Calculated properties

2H-gallium antimonide, at p = 3 GPa
functional: DFT (PBEsol)
ΔV/V0: -5.035 %

ordered AlP₀.₅As₀.₅ (P4̄m2)
functional: DFT (PBE)
VRH shear modulus G: 43.36 GPa
Young's modulus (Voigt–Reuss–Hill average): 109.0 GPa
elastic tensor component C11: 141.4 GPa
elastic tensor component C12: 28.90 GPa
elastic tensor component C13: 54.93 GPa

dicobalt phosphide (Fm3̄m)
functional: optB86b-vdW
formation energy per atom: -0.6 eV per atom
measured: Co2P (Pnma): formation enthalpy -44.8 kcal/mol (298 K)

Ti₅CN₄ (C2/m), under biaxial strain of -2% in the (001) plane
functional: DFT-LDA
density of states N(E) averaged over approximately EF ± 0.2 eV: 0.341 states/eV per atom

silica (Ibam), at p = 8 GPa
functional: PET-OMAD-S+D3(BJ) (machine-learned potential)
remark: doubtful: it relaxed to a cell whose proportions differ from the given one's by over 8%
average volume per atom: 10 A^3/atom
measured: SiO2 (P3221) at ambient pressure: volume 12.56 Å³/atom (298 K, diffraction)

HfTa₂NbC₄ (Cm)
functional: DFT-LDA
remark: doubtful: it includes the strain energy of another functional's geometry
formation energy per atom: -0.8 eV per atom

ordered Ge₀.₅Si₄.₅C₂ (Cm), under biaxial strain of +1.5% in the (100) plane
functional: DFT (PBEsol)
average volume per atom: 14 A^3/atom

La₃Al (Pm3̄m)
functional: PET-OMat-S (machine-learned potential)
compression modulus: 36 GPa